Computed values

- RbMgAsBrCl5 in P1: GGA-PBEsol calculated band gap 3.44 eV
- Sr3OS2 in P-3m1, trigonal: SevenNet-l3i5 (machine-learned potential) volume 24.1 Å³ per atom
- HgO in P3221, trigonal, +2.4% uniaxial strain along [0001]: MACE-MPA-0+D3(BJ) (machine-learned potential) energy relative to the unstrained cell 1.382 meV/atom, uniaxial stress, positive in tension 1.105 GPa
- CaLaPdZn2 in Imm2, orthorhombic: SevenNet-l3i5 (machine-learned potential) energy of formation -0.54 eV per atom
- Zr2PdAu in P4/mmm, tetragonal: PBEsol+DMFT largest lasting moment of a d shell in the paramagnet 0.000 μB, largest instantaneous moment of a d shell 0.769 μB, mass enhancement of the quasiparticles 1.004
- LiInS2 in P3m1, trigonal: GGA-PBEsol static permittivity 14.7
- TiRu2 in P-6m2, hexagonal: PET-OMAD-S (machine-learned potential) volume 14.0 Å³ per atom
- LaSc2LuO6 in P3m1, trigonal: HSE calculated band gap 5.12 eV
- FeS in P63/mmc, hexagonal: MACE-MPA-0 (machine-learned potential) volume 12.4 Å³ per atom [lab value: FeS (P-62c): volume = 15.10 Å³/atom (diffraction)]
- La4SnSe3 in I4/mmm: SG4 energy of formation -1.72 eV per atom
- pyrite PtP2: HSE volume 15.4 Å³ per atom [lab value: volume = 15.40 Å³/atom (diffraction)]
- Ti3Zn2Ga in P4/mmm, tetragonal: SOGGA volume 14.8 Å³ per atom
- Zr3S2Se4 in R3, at 0.5 GPa: vdW-DF3-opt1 volume 23.4 Å³ per atom
- TiZrGe2As2 in P4mm, tetragonal: HSE energy of formation -0.71 eV per atom
- ThCr2Si2-type LaNi2As2, +1.5% biaxial strain in the (001) plane: BLYP density of states within about 0.2 eV of the Fermi level 0.462 states/eV per atom
- Rh2In2Sn in P-3m1, trigonal, +3% biaxial strain in the (0001) plane, other dimensions held: HSEsol lowest optical phonon at the zone centre (negative if imaginary) 96.66 cm⁻¹
- Zr4CO in P2/m: GGA-PBEsol elastic Debye temperature 349.2 K
- CsLi2Bi in Pmmn: r²SCAN energy of formation -0.62 eV per atom
- Rb2PdH6 in Fm-3m, cubic, at 3 GPa: r²SCAN volume 14.9 Å³ per atom
- NbMnRuIr in F-43m, cubic, -0.5% biaxial strain in the (111) plane: r²SCAN net moment 1.22 μB per atom
- Sr2Li2AsPO8 in Amm2, orthorhombic: DD-RSH-CAM+SOC calculated band gap 8.26 eV
- MgHgZn2Se4 in P-4m2, tetragonal, -4.5% biaxial strain in the (001) plane: r²SCAN calculated smallest direct gap 1.133 eV
- Na2AlInH8 in Amm2: r²SCAN calculated band gap 4.96 eV
- Pb2Cd2SeSTe2 in Pm: DD-RSH-CAM+SOC calculated band gap 0.52 eV
- AuAlTe2 in R-3m, rhombohedral: r²SCAN hole mass (harmonic mean over directions) 0.384 m_e
- LaYIr4 in F-43m, cubic: GGA-PBEsol volume 18.1 Å³ per atom
- Sr2LaYAg2Se6 in Cm, monoclinic: r²SCAN (remark: without LO-TO splitting) top optical phonon 193 cm⁻¹
- AgCuIn2S4 in I-42m, tetragonal: GGA-PBEsol (remark: without LO-TO splitting) top optical phonon 322 cm⁻¹
- Na2ZnSiS2Se2 in Fmm2, +2.4% biaxial strain in the (010) plane: SCAN0 calculated band gap 2.96 eV
- fluorite-type CoSi2, +1% biaxial strain in the (111) plane: HSE density of states within about 0.2 eV of the Fermi level 0.266 states/eV per atom, mean Fermi velocity 9.579 10⁵ m/s
- Hf3Si3N8 in R-3m: GGA-PBEsol bulk modulus 240 GPa
- TiVW2N4 in Amm2, orthorhombic: PET-OMAD-S (machine-learned potential) bulk modulus 330 GPa